Q: What does DFT (r2SCAN) give for PbCu₂O₃ [Cmmm, No. 65]?
A: The volumetric mass density is 7.745 g/cm³, the mean nearest-neighbour distance is 2.021 Å, the a is 3.907 Å, the unit-cell parameter b is 11.60 Å, the lattice constant c is 3.617 Å and the mean distance d_avg of the 8 nearest atoms from the Pb site is 2.682 Å.

Task: estimate the DFT (r2SCAN) result for HfZrCu₂Ga₂ [P6̄m2, No. 187] (-0.5% strain applied along the [0001] axis).
Answer: a 4.197 Å, lattice constant c 12.74 Å, volumetric mass density 9.162 g/cm³, mean nearest-neighbour distance 2.571 Å, shortest Cu nearest-neighbour distance 2.423 Å and distance from Cu to its farthest first-shell neighbor 2.427 Å

Task: estimate the DFT-LDA result for InAl₃N₂P₂ [P3m1, No. 156] (remark: doubtful: it includes the strain energy of another functional's geometry).
Answer: ΔHf -0.53 eV atom⁻¹

Task: estimate the SCAN result for double perovskite La₂FeCoO₆ [R3̄, No. 148].
Answer: theoretical band gap 1.15 eV

Task: estimate the MACE-MPA-0 (machine-learned potential) result for InGa₂B₂Bi₅ [R3m, No. 160].
Answer: ΔHf 0.42 eV atom⁻¹

Q: What does PET-OMat-S (machine-learned potential) give for Fe₃Ga [Pm3̄n, No. 223]?
A: The ΔHf is -0.08 eV atom⁻¹.

Q: What does DFT (r2SCAN) give for TiTaCo3Ir [R3m]?
A: The D(E) averaged from about 0.2 eV below to about 0.2 eV above EF is 0.913 states/eV per atom, the spin polarisation of the electronic states near the Fermi level is -23.28 % and the maximum local spin moment is 1.611 μB.

Q: What does HSE06+D3(BJ) give for C₁₈H₈N₄Te₂ [C2/m, No. 12] (biaxially strained by +2% in the (001) plane, cell otherwise fixed)?
A: The theoretical band gap is 0.00 eV.

Task: estimate the DFT (PBEsol) result for Cr₂CoGe [P4/mmm, No. 123] (remark: doubtful: the cell is unstable against strain in DFT).
Answer: elastic tensor component C11 255.1 GPa, elastic tensor component C12 302.7 GPa, elastic tensor component C13 186.4 GPa, elastic tensor component C33 352.9 GPa and elastic tensor component C44 118.2 GPa

Task: estimate the r2SCAN+D4 result for Na₃PO₄ [I4̄2m, No. 121].
Answer: theoretical minimum direct energy gap 4.776 eV

Q: What does hybrid DFT (HSE06) give for Rb₄Mg₂SnSi [Amm2, No. 38]?
A: The volume is 41.1 Å³/atom.

Task: estimate the DFT (PBEsol) result for HfTiPd₂Ge₄ [P4mm, No. 99].
Answer: lowest optical phonon frequency at Γ (imaginary shown as negative) 83.91 cm^-1

Task: estimate the HSE06+D3(BJ) result for CN2OTe2 [P212121].
Answer: theoretical minimum direct energy gap 1.153 eV and median optical excitation energy 3.873 eV

Task: estimate the PBEsol+DMFT result for Ti₂Hf₂O₇ [C2/m, No. 12].
Answer: largest lasting magnetic moment of any d shell in the paramagnetic regime 0.970 μB and largest instantaneous d-shell magnetic moment 1.312 μB

Q: What does hybrid DFT (HSE06) give for W₃MoO₁₂ [I4mm, No. 107] (remark: doubtful)?
A: The optical extinction coefficient at a wavelength of 589 nm is 0.014.

Q: What does DFT (PBEsol) give for In3Al5As3Sb5 [R3m] (on the lattice of Ga3Al5As3Sb5)?
A: The arithmetic mean of the Voigt and Reuss shear moduli is 24.73 GPa, the modulus of elasticity (Hill average) is 66.60 GPa, the elastic tensor component C11 is 107.8 GPa, the elastic tensor component C12 is 57.76 GPa, the elastic tensor component C13 is 49.06 GPa and the elastic tensor component C33 is 124.6 GPa.

Q: What does MACE-MPA-0 (machine-learned potential) give for Lu₂HfN₂S₂ [I4/mmm, No. 139]?
A: The ΔHf is -1.74 eV atom⁻¹.

Q: What does TPSS give for Ba₅Al₆ [P6̄m2, No. 187]?
A: The D(E) averaged from about 0.4 eV below to about 0.4 eV above EF is 0.656 states/eV per atom.

Task: estimate the MACE-MPA-0 (machine-learned potential) result for Ag₇AuAl₂Sb [Cm, No. 8].
Answer: arithmetic mean of the Voigt and Reuss shear moduli 18.87 GPa, modulus of elasticity (Hill average) 52.31 GPa, polycrystalline Poisson's ratio ν (Hill average) 0.386, aggregate compressional wave velocity VP 3.297 km s⁻¹, shear sound speed (polycrystalline) 1.419 km s⁻¹ and elastic Debye temperature θD 181.6 K

Task: estimate the DFT (PBE) result for CaCr₂Ga₉ [P6/mmm, No. 191].
Answer: a 8.623 Å and lattice constant c 3.239 Å

Task: estimate the hybrid DFT (HSE06) result for Sb₄AlP₅ [I4̄m2, No. 119] (in the unit cell of In₄AlP₅).
Answer: theoretical band gap 0.00 eV

Q: What does DFT (r2SCAN) give for Ag2HgSnSe4 [Pmn21]?
A: The volume is 28.2 Å³/atom.
In the lab, Ag2HgSnSe4 (Pmn21) shows a volume of 27.13 Å³/atom (diffraction).

Task: estimate the DFT-LDA result for Sc₂S₂Se [R3̄m, No. 166].
Answer: me* 0.77 m0

Q: What does PET-OMAD-S (machine-learned potential) give for Ge₇Si [P4̄m2, No. 115] (+1% strain applied along the [100] axis)?
A: The lowest optical phonon frequency at Γ (imaginary shown as negative) is 68.11 cm^-1.